When Ga3SbN4 [Amm2] is calculated with GFN1-xTB (tight binding) (remark: doubtful: it relaxed to a cell whose proportions differ from the given one's by over 8%), the bulk modulus is 95 GPa.
When BLaNNi [P4/nmm] (+3% equibiaxial strain in (100)) is calculated with PBEsol, the volume is 13.0 Å³/atom. Experiment gives unstrained BLaNNi (P4/nmm) a volume of 13.29 Å³/atom (diffraction).
We ran PBEsol on CrO$_{5}$Pb$_{2}$ [C2/m] (under uniaxial strain of -0.8% in the [100] direction) and found that its volume is 16.0 Å³/atom. When unstrained CrO5Pb2 (C2/m) is measured, the volume is 16.27 Å³/atom (293 K, diffraction).
When C$_{2}$ErNb [R-3m] is calculated with PET-OMat-S (machine-learned potential), the shear modulus (Hill average) is 145.1 GPa, the Young's modulus (Hill average) is 351.4 GPa, the elastic constant C11 is 388.8 GPa, the elastic constant C12 is 100.0 GPa, the elastic constant C13 is 119.7 GPa and the elastic constant C33 is 364.4 GPa.
We ran WC on CuMg$_{2}$O$_{3}$ [Immm] and found that its density of states within about 0.2 eV of the Fermi level is 0.532 states/eV per atom, its spin polarisation near the Fermi level is -53.61 % and its largest spin moment on one atom is 0.460 μB.
When HfLi$_{2}$MoO$_{6}$ [R3] is calculated with PET-OMAD-S (machine-learned potential), the lowest optical phonon at the zone centre (negative if imaginary) is 142.4 cm⁻¹.
When MoSeTe [R3m] is calculated with optB88-vdW, the mean electron effective mass is 0.61 m_e.
We ran PBE+D3(BJ) on Cl$_{4}$Ti [P2/c] (-1.6% equibiaxial strain in (001)) and found that its volume is 24.3 Å³/atom. As measured, unstrained Cl4Ti (P21/c) has a volume of 29.62 Å³/atom (150 K, diffraction).
When Mo6Co7 [R-3m] (+1.6% biaxial strain in the (0001) plane, other dimensions held) is calculated with PBEsol, the density of states within about 0.4 eV of the Fermi level is 1.216 states/eV per atom, the spin polarisation near the Fermi level is -6.07 %, the largest spin moment on one atom is 1.112 μB and the mean in-plane stress, positive in tension is 10.14 GPa.
When H$_{4}$Li$_{4}$V [I4/m] is calculated with PET-OMat-S (machine-learned potential) (remark: not the ground state; doubtful: it relaxed to a cell whose proportions differ from the given one's by over 8%), the lowest optical phonon at the zone centre (negative if imaginary) is 189.9 cm⁻¹.
When a freestanding sheet of MoO$_{6}$W (+1% in-plane uniaxial strain perpendicular to the shortest lattice vector) is calculated with PBEsol, the mean electron effective mass is 0.60 m_e.
When CaCu5-type LaNi$_{5}$ is calculated with PBEsol, the net magnetic moment is 0.18 μB/atom.
We ran r2SCAN on InN$_{2}$Y [P2$_{1}$/m] and found that its calculated band gap is 1.18 eV.
When Cu$_{2}$IrNi [Pmm2] is calculated with MACE-MPA-0 (machine-learned potential), the lowest optical phonon at the zone centre (negative if imaginary) is 95.14 cm⁻¹.
We ran PBE on Hf$_{5}$N$_{8}$Nb$_{3}$ [P2/m] and found that its lattice constant a is 6.427 Å, its lattice constant b is 4.484 Å, its lattice constant c is 7.077 Å, its density is 11.71 g/cm³, its mean distance to the nearest neighbour is 2.215 Å and its β of the conventional cell is 116.8 °.
When GeSiV [Fdd2] is calculated with PBEsol, the formation energy is -0.36 eV/atom.
We ran PBEsol on AlGa$_{3}$O$_{6}$ [R3] (under uniaxial strain of +3.6% in the [11-20] direction) (remark: doubtful) and found that its hole mass (harmonic mean over directions) is 1.447 m_e.
We ran PBEsol+D3 on wurtzite-derived N$_{2}$SiZn (-0.5% equibiaxial strain in (001)) (remark: doubtful) and found that its hole mass (harmonic mean over directions) is 1.242 m_e.
We ran PBEsol on hexagonal In2GaAlS6 [P-6m2, no. 187] and found that its density is 4.177 g/cm³, its mean distance to the nearest neighbour is 2.428 Å, its lattice constant a is 3.947 Å, its lattice constant c is 15.29 Å and its mean distance from the S site to its first shell of neighbours is 2.464 Å.
When AsGa$_{3}$P$_{2}$ [P3m1] is calculated with PBE, the volume is 22.2 Å³/atom.
We ran PET-OMAD-S (machine-learned potential) on CN$_{2}$VZr$_{2}$ [P3m1] and found that its lowest optical phonon at the zone centre (negative if imaginary) is 144.3 cm⁻¹.
When η2-AlCu ((001) plane strained biaxially by +2.4%, remaining dimensions unchanged) is calculated with LDA, the density of states within about 0.2 eV of the Fermi level is 0.213 states/eV per atom, the energy relative to the unstrained cell is 14.95 meV/atom and the mean in-plane stress, positive in tension is 7.141 GPa.
We ran LDA on 1T-HfS2 [P-3m1] (+1.12% shear strain between [1-100] and [11-20]) and found that its energy relative to the unstrained cell is 0.519 meV/atom and its shear stress is 0.698 GPa.
We ran SevenNet-0+D3(BJ) (machine-learned potential) on Sb2O3 [Pccn] and found that its formation energy is -1.42 eV/atom. In the lab, it shows a formation enthalpy of -1417 kJ/mol for Sb4O6 (orthorhombic, single crystal, 298 K).
We ran MACE-MPA-0+D3(BJ) (machine-learned potential) on Al$_{5}$As$_{3}$P$_{2}$ [R3m] and found that its shear modulus (Hill average) is 37.36 GPa, its Young's modulus (Hill average) is 98.86 GPa, its elastic constant C11 is 151.5 GPa, its elastic constant C12 is 67.65 GPa, its elastic constant C13 is 58.43 GPa and its elastic constant C33 is 166.7 GPa.
We ran MACE-MPA-0+D3(BJ) (machine-learned potential) on Al3GaSe6 [R3] and found that its lowest optical phonon at the zone centre (negative if imaginary) is 71.56 cm⁻¹.
When Ca$_{3}$CdCl$_{12}$Rb$_{4}$ [Im-3m] (uniaxial ε_[001] = +1.5%, ε$_{⊥}$ = 0) is calculated with LDA, the mean distance to the nearest neighbour is 2.803 Å, the shortest distance from Cd to its first shell of neighbours is 2.554 Å and the longest distance from Cd to its first shell of neighbours is 2.598 Å.
When GeHfO3 [Amm2] is calculated with PW91, the mean electron effective mass is 0.58 m_e.
When CoRu$_{7}$ [Im-3m] is calculated with PBE, the density of states within about 0.2 eV of the Fermi level is 1.898 states/eV per atom, the spin polarisation near the Fermi level is -2.96 % and the largest spin moment on one atom is 1.686 μB.
When Ga$_{2}$LiNaTe$_{4}$ [I-42m] is calculated with PET-MAD-S 1.6 (machine-learned potential), the volume is 32.0 Å³/atom.
When ZrSi [Cmmm] is calculated with PBEsol, the density of states within about 0.2 eV of the Fermi level is 0.499 states/eV per atom.
We ran SevenNet-l3i5 (machine-learned potential) on Ta2Mo2TiC5 [I4/mmm] and found that its shear modulus (Hill average) is 123.3 GPa, its Young's modulus (Hill average) is 324.5 GPa, its elastic constant C11 is 462.2 GPa, its elastic constant C12 is 284.7 GPa, its elastic constant C13 is 158.1 GPa and its elastic constant C33 is 525.1 GPa.